{"formula": "SnGeSi", "sg": "Imm2", "case": "(100) surface, 6.2 Å film, hydrogen-capped", "xc": "PBE", "VBM depth below vacuum [eV]": 4.62}
{"formula": "Sc3InN4", "sg": "R-3m", "case": "(11-20) surface, 8.0 Å film", "xc": "r2SCAN", "VBM depth below vacuum [eV]": 3.80}
{"formula": "In₃PAsSb", "sg": "P3m1", "case": "(112̄0)-oriented surface, 6.5 Å film", "xc": "PBE+D3(BJ)", "VBM depth below vacuum [eV]": 4.83}
{"formula": "Zr2SSe3", "sg": "Cm", "case": "sheet, 2 layers", "xc": "revTPSS", "remark": "doubtful", "VBM depth below vacuum [eV]": 5.80}
{"formula": "wurtzite indium(III) antimonide", "case": "(112̄0)-oriented surface, 9.1 Å film", "xc": "LDA", "VBM depth below vacuum [eV]": 4.96, "experimental value": "InSb (F-43m): ionisation energy 4.77 eV (photothreshold)"}
{"formula": "Ba₃GaN₃", "sg": "P6₃/m", "case": "(0001)-oriented surface, 8.5 Å film", "xc": "LAK", "VBM depth below vacuum [eV]": 3.02}
{"formula": "Si3GeSn2", "sg": "Imm2", "case": "(100) surface, 8.2 Å film, hydrogen-capped", "xc": "r2SCAN", "VBM depth below vacuum [eV]": 4.64}
{"formula": "CdBe₄S₃Se₂", "sg": "R3m", "case": "(112̄0)-oriented surface, 7.2 Å film", "xc": "LAK", "VBM depth below vacuum [eV]": 6.37}
{"formula": "orthorhombic germanium monosulfide", "case": "two-dimensional structure, 3 layers", "xc": "rev-vdW-DF2", "VBM depth below vacuum [eV]": 5.09, "experimental value": "GeS (orthorhombic (GeS-type, Pnma)): ionisation energy 5.7 eV (photoemission)"}
{"formula": "zinc-blende gallium(III) arsenide", "sg": "F4̄3m", "case": "(110)-oriented surface, 4.0 Å film", "xc": "revPBE", "VBM depth below vacuum [eV]": 5.11, "experimental value": "ionisation energy 5.56 eV ((110) face)"}
{"formula": "α-PbO2-type SnO2", "sg": "Pbcn", "case": "(010) surface, 11.7 Å film", "xc": "HSE06", "VBM depth below vacuum [eV]": 8.49, "experimental value": "SnO2 (rutile, P42/mnm): ionisation energy 8.5 eV"}
{"formula": "rock-salt sodium bromide", "sg": "Fm3̄m", "case": "(001)-oriented surface, 15.1 Å film", "xc": "PBE", "VBM depth below vacuum [eV]": 6.40}
{"formula": "SrZrO₃ (SZO)", "sg": "Pnma", "case": "(001)-oriented surface, 8.6 Å film", "xc": "PBE", "VBM depth below vacuum [eV]": 5.43}
{"formula": "AgInI₄", "sg": "P2/m", "case": "two-dimensional structure, 2 layers", "xc": "r2SCAN+rVV10", "VBM depth below vacuum [eV]": 5.81}
{"formula": "bulk Janus 3R-MoSSe", "case": "two-dimensional structure, 2 layers", "xc": "r2SCAN+rVV10", "remark": "doubtful", "VBM depth below vacuum [eV]": 4.70}
{"formula": "SiO2", "case": "(100) film, about 13 Å thick", "xc": "r2SCAN", "VBM depth below vacuum [eV]": 9.02}
{"formula": "As₂Se₃ (arsenic selenide)", "case": "neutral Se_As defect in a sheet, 30-atom cell", "xc": "RPBE", "remark": "doubtful", "VBM depth below vacuum [eV]": 4.55}
{"formula": "Nb₂O₅ (niobium(V) oxide)", "sg": "Pmmn", "case": "(010)-oriented surface, 12.9 Å film", "xc": "HSE06@PBE", "VBM depth below vacuum [eV]": 7.01, "experimental value": "Nb2O5 (phase not stated): ionisation energy 7.79 eV"}
{"formula": "wurtzite aluminum arsenide", "sg": "P6₃mc", "case": "(101̄0)-oriented surface, 10.4 Å film", "xc": "rSCAN", "VBM depth below vacuum [eV]": 5.64, "experimental value": "AlAs (F-43m): ionisation energy 6 eV"}
{"formula": "HfZr₂S₆", "sg": "P3̄m1", "case": "(112̄0)-oriented surface, 9.3 Å film", "xc": "LDA", "VBM depth below vacuum [eV]": 5.43}
{"formula": "CsBSe₃", "sg": "P2₁/c", "case": "(001)-oriented surface, 8.9 Å film", "xc": "PBEsol", "VBM depth below vacuum [eV]": 4.56}
{"formula": "SiGeN₂O", "sg": "P2₁", "case": "(100)-oriented surface, 14.5 Å film", "xc": "PBE", "VBM depth below vacuum [eV]": 6.78}
{"formula": "InS (indium monosulfide)", "sg": "P6̄m2", "case": "two-dimensional structure, 3 layers", "xc": "LDA", "VBM depth below vacuum [eV]": 6.04}
{"formula": "ε-lutetium(III) sulfide", "case": "(0001)-oriented surface, 9.0 Å film", "xc": "PBEsol", "VBM depth below vacuum [eV]": 7.03}